{"compound": "NTi4", "space_group": "No. 65", "method": "LDA", "remark": "doubtful: it includes the strain energy of another functional's geometry", "formation energy [eV/atom]": -0.90}
{"compound": "Au2Cu2InSn", "space_group": "I4mm", "method": "PBEsol", "remark": "without LO-TO splitting", "highest zone-center phonon frequency [cm-1]": 181}
{"compound": "SrCuYSe3", "space_group": "P21/m", "method": "PBEsol", "elastic Debye temperature [K]": 264.9}
{"compound": "CdSb2", "space_group": "No. 164", "method": "r²SCAN", "phonon-limited resistivity at 300 K [μΩ cm]": 26.4}
{"compound": "Ca4Zn3HgAs4", "space_group": "P1", "method": "PET-MAD-S 1.6+D3(BJ) (machine-learned potential)", "transverse speed of sound in a polycrystal [km/s]": 2.231, "elastic Debye temperature [K]": 261.0}
{"compound": "Zr6ScGa2N3", "space_group": "C2/m", "method": "PBEsol", "elastic Debye temperature [K]": 383.1}
{"compound": "Br3IOTlW", "space_group": "No. 8", "method": "r2SCAN+rVV10", "mean distance from Br to its nearest neighbour [Å]": 2.520, "mean distance from I to its nearest neighbour [Å]": 2.710}
{"compound": "anhydrous magnesium sulfate", "space_group": "No. 31", "method": "r²SCAN", "remark": "without LO-TO splitting", "highest zone-center phonon frequency [cm-1]": 1204, "measured": "MgSO4 (Pnma): highest zone-centre phonon 1256 cm⁻¹ (powder, Raman spectroscopy)"}
{"compound": "Cs4GeS6Si", "space_group": "No. 8", "method": "DD-r2SCANH", "calculated smallest direct gap [eV]": 5.010}
{"compound": "AgI2K2ORb", "space_group": "No. 107", "method": "PET-MAD-S 1.6 (machine-learned potential)", "remark": "without LO-TO splitting", "highest zone-center phonon frequency [cm-1]": 479}
{"compound": "In2S3", "space_group": "R-3c", "system": "-0.5% biaxial strain in the (10-10) plane", "method": "PET-MAD-S 1.6+D3(BJ) (machine-learned potential)", "remark": "without LO-TO splitting", "highest zone-center phonon frequency [cm-1]": 357, "measured": "unstrained In2S3 (tetragonal defect spinel, I41/amd): highest zone-centre phonon 367 cm⁻¹ (Raman scattering)"}
{"compound": "Fe5As", "space_group": "Cmmm", "method": "r²SCAN", "remark": "doubtful: it relaxed to a cell whose proportions differ from the given one's by over 8%", "density of states within about 0.2 eV of the Fermi level [states/eV per atom]": 0.653, "spin polarisation near the Fermi level [%]": -46.47, "largest spin moment on one atom [μB]": 2.869}